{"compound": "WPb3O5BrCl", "space_group": "Cmcm", "system": "biaxial ε∥ = -1%, (010) plane", "method": "r2SCAN", "calculated band gap [eV]": 2.70}
{"compound": "FeSeS", "space_group": "Pmn21", "system": "+2.4% biaxial strain in the (100) plane", "method": "HSE06", "calculated band gap [eV]": 1.52}
{"compound": "Hf2SrSnO6", "space_group": "P4/mmm", "method": "PBEsol", "calculated band gap [eV]": 2.64}
{"compound": "Pt2Ti2SiGe", "space_group": "P-4m2", "method": "GW (G0W0 from PBEsol)", "calculated band gap [eV]": 1.26}
{"compound": "Ti2SiGe", "space_group": "Pmmm", "system": "biaxial ε∥ = -1.5%, (001) plane", "method": "PBE", "calculated band gap [eV]": 0.00}
{"compound": "ZnSnO2", "space_group": "P4mm", "system": "at a pressure of 0.5 GPa", "method": "r2SCAN+D3(BJ)", "calculated band gap [eV]": 0.00}
{"compound": "chalcopyrite MgSiN2", "system": "at a pressure of 7.5 GPa", "method": "LAK", "calculated band gap [eV]": 4.51, "expt.": "MgSiN2 (wurtzite-type superstructure, orthorhombic, Pna21) at ambient pressure: band gap 5.6 eV (powder, X-ray absorption and emission spectroscopy)"}
{"compound": "W2HfTaN4", "space_group": "Cm", "method": "r2SCAN", "calculated band gap [eV]": 0.00}
{"compound": "GeTiCSn", "space_group": "P3m1", "method": "PBEsol", "calculated band gap [eV]": 0.00}
{"compound": "GeBi3SbTe7", "space_group": "P3m1", "system": "+2.4% biaxial strain in the (0001) plane, other dimensions held", "method": "r2SCAN+rVV10", "calculated band gap [eV]": 0.66}
{"compound": "MgOsYLu", "space_group": "F-43m", "method": "WC", "calculated band gap [eV]": 0.00}
{"compound": "Cr2FeS4", "space_group": "Fd-3m", "method": "HSE06", "remark": "doubtful: the run may have ended in a false, metastable or unconverged electronic or spin state", "calculated band gap [eV]": 0.00}